Computed values

AlSiS3 [P-31m] by r2SCAN+rVV10 => mean atomic volume 20 A^3/atom
ZnAl3SiN5 [Cm] by r²SCAN => mean atomic volume 10 A^3/atom
Cu3HfTa3O11 [R-3c] by r2SCAN+U => mean atomic volume 12 A^3/atom
Li2HgSiTe4 [I-42m] by HSE06+D3 => mean atomic volume 28 A^3/atom
TaAlSi [Cmcm] by GGA-PBEsol => mean atomic volume 15 A^3/atom
NaLi3CuAgSb2 [Pmm2] by r2SCAN+rVV10 => mean atomic volume 18 A^3/atom
KIn2As2 [R-3m] by vdW-DF3-opt2 => mean atomic volume 30 A^3/atom
Ag3In2O4 [P-3m1] by r²SCAN => mean atomic volume 15 A^3/atom
Pb2MgWO6 [Pnma] by r²SCAN => mean atomic volume 13 A^3/atom [measured: volume = 12.90 Å³/atom (diffraction)]
Ti3Ru3As2P [P-6] by r2SCAN+rVV10 => mean atomic volume 14 A^3/atom
Nd2Mn2O7 [P2_1] by r2SCAN+U => mean atomic volume 12 A^3/atom
Hf3GaN [Cmcm] by GGA-PBEsol => mean atomic volume 16 A^3/atom
Ir2HfGa [I4/mmm] by GGA-PBEsol => mean atomic volume 15 A^3/atom
CsLa(SeO3)I2 [P2_1/m] by HSE => mean atomic volume 33 A^3/atom
In5Nb2S4 [P-3m1] by r²SCAN => mean atomic volume 23 A^3/atom
ErHgTl [P63mc] by r²SCAN => mean atomic volume 25 A^3/atom
TaBeB [P-6m2] by r²SCAN => mean atomic volume 10 A^3/atom
β-GaS [P6_3/mmc] by r2SCAN+rVV10 => mean atomic volume 22 A^3/atom [measured: volume = 21.57 Å³/atom (diffraction)]
Ba2NbO4 [I4/mmm] by r²SCAN => mean atomic volume 16 A^3/atom
Ta2AgB3 [P-3m1] by r2SCAN+rVV10 => mean atomic volume 11 A^3/atom
CaCuGe3 [P2/m] by r²SCAN => mean atomic volume 19 A^3/atom
BaNbO2N [P3_1] by r2SCANh => mean atomic volume 14 A^3/atom
AgPa3N4S2 [R3m] by HSE => mean atomic volume 17 A^3/atom
LiCuS [R-3m] by r2SCAN+D4 => mean atomic volume 14 A^3/atom
Al2O(TeO3)2 [P-3m1] by r²SCAN => mean atomic volume 20 A^3/atom
Sr3Bi2O6 [R3c] by r2SCANh => mean atomic volume 18 A^3/atom
CuCdBeGaTe4 [I-4] by r²SCAN => mean atomic volume 28 A^3/atom
AlVO4 [C2/m] by r2SCANh => mean atomic volume 11 A^3/atom
Zr4SiP3 [P-6m2] by GGA-PBEsol => mean atomic volume 18 A^3/atom
VCr3N [P4/nmm] by r²SCAN => mean atomic volume 11 A^3/atom
Mg2Zr6CN7 [Fm-3m] by r²SCAN => mean atomic volume 12 A^3/atom
CaHf5TiTaCo7Sb8 [R3m] by GGA-PBEsol => mean atomic volume 19 A^3/atom